Calculated properties

Q: What does DFT (r2SCAN) give for Ca₃Cs₂F₈ (C2/m)?
A: The calculated min. direct gap is 6.93 eV.

Task: estimate the hybrid DFT (HSE06) result for Na4VO4 (P-1).
Answer: calculated min. direct gap 2.24 eV

Task: estimate the hybrid DFT (HSE06) result for skutterudite Co₂Ge₃S₃ (R3̄).
Answer: calculated min. direct gap 1.40 eV and calculated E_g (with SOC) 1.19 eV

Q: What does GW (G₀W₀@r2SCAN) give for O₂Se (P4₂/mbc)?
A: The calculated min. direct gap is 6.11 eV, the quasiparticle renormalization factor Z at the VBM is 0.76, the quasiparticle residue at the bottom of the conduction band is 0.81, the calculated E_g (with SOC) is 5.81 eV and the calculated smallest direct gap including spin–orbit coupling (SOC) is 6.10 eV.

Task: estimate the hybrid DFT (HSE06) result for Y2Ag2TeSe3 (Cm).
Answer: calculated min. direct gap 1.51 eV, calculated E_g (with SOC) 1.47 eV and calculated smallest direct gap including spin–orbit coupling (SOC) 1.47 eV

Task: estimate the r2SCAN+rVV10 result for Fr₂NaCmCl₆ (Fm3̄m).
Answer: calculated min. direct gap 4.64 eV and calculated E_g (with SOC) 3.60 eV

Task: estimate the hybrid DFT (HSE06) result for C15H17O4P (P21).
Answer: calculated min. direct gap 3.95 eV and calculated E_g (with SOC) 3.72 eV

Task: estimate the hybrid DFT (HSE06) result for FeAl2SnO6 (P1).
Answer: calculated min. direct gap 2.04 eV and calculated E_g (with SOC) 2.04 eV

Task: estimate the r2SCAN+rVV10 result for AgBr₅CdK₂ (Cmc2₁).
Answer: calculated min. direct gap 2.61 eV

Q: What does hybrid DFT (HSE06) give for weberite-type F₇MgNa₂Sc?
A: The calculated min. direct gap is 8.79 eV and the calculated E_g (with SOC) is 8.66 eV.

Q: What does hybrid DFT (HSE06) give for AsBBa₃S₇ (Pnma)?
A: The calculated min. direct gap is 2.52 eV and the calculated E_g (with SOC) is 2.52 eV.

Task: estimate the hybrid DFT (HSE06) result for As₆Ba₅Ti₂ (Pbam).
Answer: calculated min. direct gap 1.24 eV and calculated E_g (with SOC) 0.83 eV

Q: What does hybrid DFT (HSE06) give for HfLaNO₂ (I2₁2₁2₁)?
A: The calculated min. direct gap is 3.92 eV, the calculated E_g (with SOC) is 3.54 eV and the calculated smallest direct gap including spin–orbit coupling (SOC) is 3.91 eV.
In the lab, HfLaNO2 (Pnma) shows a band gap of 3.35 eV.

Q: What does DFT (r2SCAN) give for CaCe2Se2F4 (I4/mmm)?
A: The calculated min. direct gap is 0.58 eV.

Q: What does hybrid DFT (HSE06) give for C₁₁H₁₂NO₅P (P2₁)?
A: The calculated min. direct gap is 4.60 eV and the calculated E_g (with SOC) is 4.50 eV.

Q: What does DFT (r2SCAN) give for Cd₂Na₂O₆Te (C2/m)?
A: The calculated min. direct gap is 2.18 eV and the calculated E_g (with SOC) is 2.11 eV.